Gd15TiSi8O40 in P1
functional: HSE06
theoretical band gap: 3.24 eV

Mg9In2O12 in C2/m
functional: HSEsol
theoretical band gap: 5.08 eV

rhombohedral RbYSe₂ in R-3m, No. 166
functional: HSE06
theoretical band gap: 2.82 eV

tetragonal CsMg₄Sb₃ in P4/mmm, No. 123
functional: QSGW
theoretical band gap: 2.20 eV

tetragonal chromium tantalate (CrTaO₄) in P-42₁m, No. 113
functional: r2SCAN
theoretical band gap: 2.31 eV
experimental value: CrTaO4 (alloy, P42/mnm): band gap 2.82 eV (UV-vis diffuse reflectance)

orthorhombic Mg₃ZnTe₄ in Pmn2₁, No. 31
functional: HSE06
theoretical band gap: 2.98 eV

rhombohedral hafnium(IV) nitride (Hf₃N₄) in R-3m, No. 166
functional: HSE06
theoretical band gap: 2.44 eV
experimental value: Hf3N4 (I-43d): band gap 2.05 eV (soft X-ray absorption and emission spectroscopy)

tetragonal CaSnAs in P4/nmm, No. 129
functional: HSE06
theoretical band gap: 0.00 eV